Calculated properties

Task: estimate the r²SCAN result for SrPd₉Hg₂ (I4/mmm).
Answer: cell volume per atom 17 A^3/atom

Task: estimate the r²SCANh result for SrPb₂Hf₂S₇ (Cmc2₁).
Answer: cell volume per atom 25 A^3/atom

Q: What does r²SCAN give for Rh₂ZrSn (I4/mmm)?
A: The cell volume per atom is 17 A^3/atom.

Q: What does r²SCAN give for InHf₂₉N₄₀ (Cm)?
A: The cell volume per atom is 13 A^3/atom.

Q: What does r²SCAN give for Hf2TaMoC4 (P63/mmc)?
A: The cell volume per atom is 11 A^3/atom.

Q: What does r²SCAN give for Ba₂Ca₃Si₂N₆ (C2/m)?
A: The cell volume per atom is 17 A^3/atom.

Q: What does r²SCAN+U give for Ba₄La₈Zn₃SnO₂₀ (P2)?
A: The cell volume per atom is 16 A^3/atom.

Q: What does r²SCAN+rVV10 give for Ti₄Ge₄Sb₃Te (P4/nmm)?
A: The cell volume per atom is 19 A^3/atom.

Q: What does r²SCAN give for Na₂TiMo₃N₆ (P6₃/mcm)?
A: The cell volume per atom is 10 A^3/atom.

Q: What does r²SCAN+rVV10 give for TlHo₃(AsO₄)₄ (Pmmn)?
A: The cell volume per atom is 13 A^3/atom.

Task: estimate the r²SCAN result for KZr₁₄S₁₂ (Cmmm).
Answer: cell volume per atom 20 A^3/atom

Task: estimate the r²SCAN result for Ga2Si2O7 (C2/c).
Answer: cell volume per atom 11 A^3/atom

Task: estimate the r²SCAN result for NiAgCd2 (Fm-3m).
Answer: cell volume per atom 17 A^3/atom

Task: estimate the HSE06 result for NaZn₂AlO₄ (Pmn2₁).
Answer: cell volume per atom 12 A^3/atom

Q: What does r²SCAN+rVV10 give for BaHg3ZnTe5 (P213)?
A: The cell volume per atom is 34 A^3/atom.

Q: What does r²SCAN give for Ru₂TaO₆ (P4₂/mnm)?
A: The cell volume per atom is 11 A^3/atom.

Task: estimate the r²SCAN+rVV10 result for In₄GeTe₃S (Pa-3).
Answer: cell volume per atom 29 A^3/atom

Task: estimate the HSE06 result for TlCa₆La₆Ga₁₇O₆S₃₆ (P1).
Answer: cell volume per atom 22 A^3/atom

Task: estimate the r²SCAN result for Hf₈C₃N₄ (C2/m).
Answer: cell volume per atom 13 A^3/atom

As measured, Cu2ZnSnS4 (I-4) has a volume of 20.02 Å³/atom (293 K, diffraction).
Task: estimate the HSE06 result for wurtzite-stannite Cu₂ZnSnS₄.
Answer: cell volume per atom 20 A^3/atom

Task: estimate the vdW-DF-cx result for NiPd₂Te₄ (P3m1).
Answer: cell volume per atom 22 A^3/atom

Task: estimate the r²SCAN+rVV10 result for Li₂InGaTe₂Se₂ (C2).
Answer: cell volume per atom 28 A^3/atom

Task: estimate the r²SCAN+U result for Cs9K3Mn2W4O24 (P-1).
Answer: cell volume per atom 21 A^3/atom

Q: What does r²SCAN give for CoCrO₃ (R3c)?
A: The cell volume per atom is 9 A^3/atom.

Measurements on Bi2O3 (P-421c) find a volume of 16.91 Å³/atom (diffraction).
Task: estimate the r²SCAN+D4 result for Bi₂O₃ (P4/nmm).
Answer: cell volume per atom 17 A^3/atom

Task: estimate the r²SCAN result for YCo₂Al (Pmma).
Answer: cell volume per atom 17 A^3/atom

Q: What does r²SCAN give for Y₃NbN₄ (Cmmm)?
A: The cell volume per atom is 13 A^3/atom.

Task: estimate the r²SCAN result for CaRhAl (Pnma).
Answer: cell volume per atom 19 A^3/atom

Task: estimate the r²SCAN+U+rVV10 result for CaMn2Si4O12 (P-1).
Answer: cell volume per atom 12 A^3/atom

Experimentally, Fe2AlB2 (Cmmm) has a volume of 9.28 Å³/atom (diffraction).
Q: What does r²SCAN give for Fe₂AlB₂ (Pbam)?
A: The cell volume per atom is 9 A^3/atom.

In the lab, CdTe (F-43m) shows a volume of 34.01 Å³/atom (diffraction).
Q: What does r²SCAN+rVV10 give for CdTe (Pa-3)?
A: The cell volume per atom is 31 A^3/atom.

Task: estimate the r²SCAN result for barium tetragermanate-type BaSi₄O₉ (P321).
Answer: cell volume per atom 12 A^3/atom